Computed values

With PBEsol, we obtain for PdSrCl6 [No. 148] a bulk modulus of 26 GPa.
With HSE06+D3, we obtain for AlTe2 [P-1] a bulk modulus of 13 GPa.
Calculations on AlGa4CuTe8 [No. 111] with Hartree-Fock yield a median photon energy hν for optical transitions of 10.15 eV.
Calculations on AlHg2LiSe4 [No. 82] with PBEsol yield a m_h* (harmonic average over directions) of 0.314 m_0, a G_VRH of 15.66 GPa, a modulus of elasticity (Hill average) of 41.99 GPa, an elastic modulus C11 of 56.80 GPa and an elastic modulus C12 of 38.90 GPa.
With SevenNet-l3i5 (machine-learned potential), we obtain for Al3CuRh2 [No. 123] a G_VRH of 26.28 GPa, a modulus of elasticity (Hill average) of 74.98 GPa, an elastic modulus C11 of 178.5 GPa, an elastic modulus C12 of 176.5 GPa, an elastic modulus C13 of 156.7 GPa and an elastic modulus C33 of 195.3 GPa.
Calculations on Co3RuNi4 [P4/mmm] with r2SCAN yield an E_f of 0.05 eV/atom.
With AM05, we obtain for Cr7SrO12 [No. 204] a magnetic moment of 1.00 Bohr magnetons per atom.
With HSE06+D3(BJ), we obtain for Sn3Se4Te2 [No. 156] (under 3 GPa pressure) a calculated energy band gap of 0.00 eV.
Calculations on GaSb2Se [No. 12] with r2SCAN yield an E_f of -0.26 eV/atom.
Calculations on MgSn2O3 [No. 31] ((001) plane strained biaxially by +1%) with PBEsol yield a cell volume per atom of 18.7 Å3/atom.
Calculations on Ir2BC3 [No. 42] with r2SCAN (remark: doubtful: the cell isn't fully relaxed; without LO-TO splitting) yield an ω_max(Γ) of 1294 cm-1.
Calculations on BaCaIr3Rh [R-3m] with SG4 yield a calculated energy band gap of 0.00 eV.
With rev-vdW-DF2, we obtain for stibnite antimony(III) sulfide [No. 62] (ε_[001] = -0.75%, uniaxial) a cell volume per atom of 24.1 Å3/atom. Experimentally, unstrained Sb2S3 (Pnma) has a volume of 24.33 Å³/atom (225 K, diffraction).
Calculations on ZrTi2Se2Te4 [No. 156] ((0001) plane strained biaxially by +1.6%) with rVV10 yield a cell volume per atom of 28.6 Å3/atom.
With vdW-DF-cx, we obtain for CuNiCo [No. 129] a magnetic moment of 0.70 Bohr magnetons per atom.
With r2SCAN+rVV10, we obtain for HfPdAg [I4mm] (+0.5% uniaxial strain along [110]) a DOS within ~0.2 eV of E_F of 0.340 states/eV per atom and an avg. Fermi velocity v_F of 5.693 10⁵ m/s.